Q: What does r²SCAN give for RuIrCaSi2 in I-4m2, No. 119 (cell parameters taken from CaIrRuGe2)?
A: The density of electronic states g(E) within roughly 0.2 eV on either side of the Fermi level is 0.449 states/eV per atom.

Task: estimate the r²SCAN result for Al3GaInAs5 in Imm2, No. 44.
Answer: calculated minimum direct band gap 1.481 eV

Q: What does r²SCAN give for Sc4As3Se in Cmmm?
A: The electron-phonon coupling strength λ is 0.176 and the 300 K electron mean free path is 14.27 nm.

Task: estimate the r²SCAN+rVV10+SOC result for SnWS4 in P2/m.
Answer: atomic volume 21.2 A^3/atom

Q: What does PBEsol give for NaHgSbO4 in I-4 (remark: doubtful)?
A: The harmonic average of the effective mass of holes over crystal directions is 5.750 m0.

Task: estimate the r²SCAN+D3(BJ) result for Y3LaO4Br2I2 in I4mm, No. 107.
Answer: electron band mass 1.70 m0

Q: What does HSE06 give for GaTi2 in P63/mmc, No. 194?
A: The calculated band gap is 0.00 eV.

Q: What does r²SCAN give for NaO2Cl in C2/c, No. 15 (+0.5% strain applied along the [001] axis) (remark: without LO-TO splitting)?
A: The highest optical phonon frequency at Γ is 841 cm-1.

Q: What does r²SCAN give for Cd4SSe3 in R3m, No. 160 (+2% (0001) biaxial strain)?
A: The calculated minimum direct band gap is 1.014 eV.

Task: estimate the WC result for NiSiO3 in R-3, No. 148 (-1.5% strain applied along the [0001] axis).
Answer: maximum local spin moment 1.579 μ_B

Q: What does HSE06 give for Sn2CdPb3S6 in C2/m, No. 12?
A: The calculated band gap is 0.69 eV.

Q: What does r²SCAN give for CrV3Ta2 in R-3m, No. 166?
A: The lowest optical-branch frequency at the BZ center (negative for an imaginary mode) is 164.9 cm-1.

Task: estimate the HSE06 result for Al2Ga3AsSb4 in R3m, No. 160 (-1.6% strain applied along the [0001] axis).
Answer: atomic volume 27.7 A^3/atom

Task: estimate the r²SCAN result for MgYAgCu in F-43m (remark: doubtful: two programs disagree under PBEsol).
Answer: electron-phonon coupling strength λ 0.656

Q: What does r²SCAN give for GeSn2 in P3m1, No. 156 (+3% strain applied along the [0001] axis)?
A: The atomic volume is 31.7 A^3/atom.

Q: What does N12 give for Al4GaN5 in Imm2, No. 44 (remark: doubtful)?
A: The electron band mass is 0.38 m0.

Task: estimate the r²SCAN+D3(BJ) result for GaSe in C2/m, No. 12.
Answer: average Ga-site bond length (4 nearest neighbors) 2.468 Å

Q: What does LAK give for Al6NbZr in Cmmm, No. 65?
A: The density of electronic states g(E) within roughly 0.2 eV on either side of the Fermi level is 0.245 states/eV per atom.

Q: What does HSE06 give for half-Heusler PtTiGe?
A: The calculated band gap is 1.65 eV.

Task: estimate the LDA result for Sc2SiSe in R-3m.
Answer: atomic volume 19.2 A^3/atom

Task: estimate the PBEsol result for Si in P43212.
Answer: atomic volume 17.8 A^3/atom
Experiment gives Si (Fd-3m) a volume of 20.02 Å³/atom (298 K, diffraction).

Q: What does r²SCAN give for Ru2GaAl in Fm-3m (on the lattice of Co2GaAl)?
A: The mean distance to the closest neighbouring atom is 2.453 Å and the average Ru-site bond length (8 nearest neighbors) is 2.453 Å.

Q: What does rSCAN give for Rh in Fm-3m?
A: The density of electronic states g(E) within roughly 0.4 eV on either side of the Fermi level is 1.370 states/eV per atom.

Task: estimate the HSE06 result for HfCo2Si2 in I4/mmm.
Answer: density of electronic states g(E) within roughly 0.2 eV on either side of the Fermi level 0.284 states/eV per atom